1. perovskite potassium magnesium fluoride: LAK theoretical smallest direct gap 8.659 eV
2. monoclinic AgCuAl₂ (Cm, No. 8): PBE shortest distance from Ag to its first shell of neighbours 2.653 Å, longest distance from Ag to its first shell of neighbours 3.019 Å
3. monoclinic calcium zirconate (Cm, No. 8): r2SCAN volume 13.1 Å³ per atom [lab value: CaZrO3 (Pm-3m): volume 12.99 Å³/atom (diffraction)]
4. η-Cu₂In: PBE volume 15.5 Å³ per atom
5. Sr2ZrPbO6 (Pmm2): HSE06@PBE theoretical band gap 2.28 eV
6. monoclinic ordered YSc₀.₅In₀.₅N₂ (C2/m, No. 12), +2.4% uniaxial deformation along [001]: PBEsol static permittivity 55.5
7. monoclinic SnCuSi₂O₆ (C2/c, No. 15): SCAN (remark: doubtful: it includes the strain energy of another functional's geometry) energy of formation -2.23 eV per atom
8. monoclinic Dy₄MnS₇ (Cm, No. 8): PBE energy of formation -2.09 eV per atom